{"formula": "rhombohedral indium oxide", "case": "+1.5% [1-100]/[0001] shear strain", "xc": "r2SCAN", "nearest-neighbor distance averaged over all atoms [Å]": 2.126, "minimum distance from In to its nearest neighbors [Å]": 2.124, "maximum first-shell In–neighbour separation r_max [Å]": 2.272}
{"formula": "rock-salt ZrN", "sg": "Fm-3m", "case": "+0.8% biaxial strain in the (001) plane", "xc": "PBEsol", "electronic density of states near the Fermi level (within about 0.2 eV) [states/eV per atom]": 0.333, "⟨vF⟩ [10⁵ m/s]": 10.14, "total energy per atom referenced to zero strain [meV per atom]": 3.046, "average in-plane stress (tensile positive) [GPa]": 5.000}
{"formula": "AlGa2LuO6", "sg": "Cm", "xc": "PBE", "remark": "doubtful: it relaxed to a cell whose proportions differ from the given one's by over 8%", "hole effective mass mh* harmonically averaged over directions [mₑ]": 0.989}
{"formula": "K2Si2O5", "sg": "I41/a", "lab value": "K2Si2O5 (orthorhombic): density = 2.46 g/cm³", "xc": "PBEsol", "crystal density [g/cm³]": 2.418, "nearest-neighbor distance averaged over all atoms [Å]": 1.825, "a [Å]": 12.38, "cell parameter along the c axis [Å]": 7.689, "⟨d⟩ from the K site to its 3 NNs [Å]": 2.688}
{"formula": "PbGeSSe", "sg": "Pmn21", "case": "+1.5% [001]/[100] shear strain", "xc": "HSE06", "computed band gap Eg [eV]": 0.6}
{"formula": "gallium antimonide (GaSb)", "sg": "P4/mmm", "xc": "r2SCAN", "remark": "doubtful", "⟨vF⟩ [10⁵ m/s]": 11.40}
{"formula": "rhombohedral GeSe", "sg": "R3m", "case": "+2% biaxial strain in the (0001) plane, other dimensions held", "lab value": "unstrained GeSe (Pnma): smallest direct gap = 1.15 eV (single crystal, room-temperature absorption)", "xc": "WC", "computed smallest direct gap [eV]": 0.358}
{"formula": "B2PN", "case": "2D form, in-plane εxx = εyy = -3%", "xc": "r2SCAN", "min. optical phonon freq. at Γ (imag. as negative) [cm⁻¹]": -107.8}
{"formula": "wurtzite AlP", "sg": "P63mc", "case": "on the lattice of GaP", "lab value": "unstrained AlP (F-43m): band gap = 2.45 eV (300 K, indirect absorption edge)", "xc": "GW (G₀W₀@PBE)", "computed band gap Eg [eV]": 2.8}
{"formula": "Ti2Mn2Sb2O11", "sg": "C2/m", "xc": "r2SCAN", "net magnetization [μB/atom]": 0.4}
{"formula": "W5HfN6", "sg": "P-31m", "xc": "MACE-MPA-0 (machine-learned potential)", "E_form [eV atom⁻¹]": -0.4}
{"formula": "TiNiSi2", "sg": "P4/mmm", "xc": "PBEsol", "min. optical phonon freq. at Γ (imag. as negative) [cm⁻¹]": 59.85}
{"formula": "ordered W0.5Mo0.5S2", "sg": "P-6m2", "case": "(0001) biaxial strain, ε = +2%", "lab value": "unstrained W0.5Mo0.5S2 (alloy, P63/mmc): band gap = 1.4 eV (photoluminescence at ambient conditions)", "xc": "GW (G₀W₀@LDA)", "computed band gap Eg [eV]": 1.1}
{"formula": "SnGeSe2", "case": "sheet, +2.4% biaxial strain in its plane", "xc": "LDA", "ionization potential (IP) [eV]": 5.1}
{"formula": "rock-salt zirconium carbide", "sg": "Fm-3m", "lab value": "density = 6.73 g/cm³ (cubic, 293 K), a = 4.67 Å (face-centred cubic)", "xc": "PBE", "crystal density [g/cm³]": 6.601, "nearest-neighbor distance averaged over all atoms [Å]": 2.350, "a [Å]": 4.701, "⟨d⟩ from the Zr site to its 6 NNs [Å]": 2.350}
{"formula": "AlNbHfC", "sg": "P-3m1", "xc": "SevenNet-l3i5 (machine-learned potential)", "average volume per atom [Å3/atom]": 16}
{"formula": "Sr2AlNbO6", "sg": "P4/mmm", "xc": "PBE", "electron effective mass m* [mₑ]": 0.41}
{"formula": "zinc-blende Sn0.5Ge0.5", "xc": "r2SCAN", "average volume per atom [Å3/atom]": 29}
{"formula": "PbFCl-type lanthanum oxyiodide", "sg": "P4/nmm", "xc": "PBE", "polycrystalline shear modulus in the Voigt-Reuss-Hill approximation [GPa]": 10.22, "Young's modulus E in the Hill approximation [GPa]": 24.63, "C11 [GPa]": 86.61, "C12 [GPa]": 16.98, "C13 [GPa]": 2.06}
{"formula": "Na6PBi", "sg": "P-6m2", "case": "(0001) biaxial strain, ε = +2.25%", "xc": "PET-OMAD-S (machine-learned potential)", "min. optical phonon freq. at Γ (imag. as negative) [cm⁻¹]": 52.41}
{"formula": "FeLuO3", "sg": "P63cm", "lab value": "ordered moment = 2.84 μB (for Fe, at 6 K, by neutron diffraction, on a bulk sol-gel sample)", "xc": "RPBE", "electronic density of states near the Fermi level (within about 0.4 eV) [states/eV per atom]": 0.416, "spin polarization near the Fermi level [%]": 4.95, "largest single-site spin moment (m_max) [Bohr magnetons]": 3.759}
{"formula": "Mo2Se3Te", "sg": "P-3m1", "case": "P-3m1 order with 6% unlike pairs", "lab value": "Mo2Se3Te (alloy, P63/mmc): optical gap = 1.42 eV (1 layer, photoluminescence peak)", "xc": "HSE06@PBE", "computed band gap Eg [eV]": 0.8}
{"formula": "Pt3NaC", "sg": "P6/mmm", "case": "lattice fixed to that of NaPt3B", "xc": "PBE", "electronic density of states near the Fermi level (within about 0.2 eV) [states/eV per atom]": 0.208}
{"formula": "sodium manganese dioxide (NaMnO2)", "sg": "P2/c", "lab value": "NaMnO2 (C2/m): volume = 10.70 Å³/atom (diffraction)", "xc": "PBEsol", "average volume per atom [Å3/atom]": 11}